LaAuAl3 [I4mm]
functional: r²SCAN
average volume per atom: 21 Å^3/atom

Rh5Sn3 [Pbam]
functional: r²SCAN
average volume per atom: 16 Å^3/atom

RhZn15Sn16Sb32 [P-4]
functional: HSEsol
average volume per atom: 31 Å^3/atom

Gd3Ni2Si2N3 [I4/mmm]
functional: r²SCAN
average volume per atom: 14 Å^3/atom

SrTiO3 [R3m]
functional: HSE06
average volume per atom: 12 Å^3/atom
measured: SrTiO3 (Pm-3m): volume = 11.91 Å³/atom (diffraction)

kesterite-type Cu2ZnGeTe4, spin polarization neglected
functional: HSE06
average volume per atom: 28 Å^3/atom

NbSe4 [P4/mcc]
functional: r²SCAN+rVV10
average volume per atom: 22 Å^3/atom

Gd3BiO4Br4 [Amm2]
functional: r²SCAN
average volume per atom: 22 Å^3/atom

VNi5Cu2 [I4/mmm]
functional: r²SCAN
average volume per atom: 11 Å^3/atom

GdCoSn2 [Cmcm]
functional: r²SCAN
average volume per atom: 21 Å^3/atom

SrO3 [Aea2]
functional: r²SCAN+rVV10
average volume per atom: 14 Å^3/atom

CaScSb [P4/nmm]
functional: r²SCAN+rVV10
average volume per atom: 27 Å^3/atom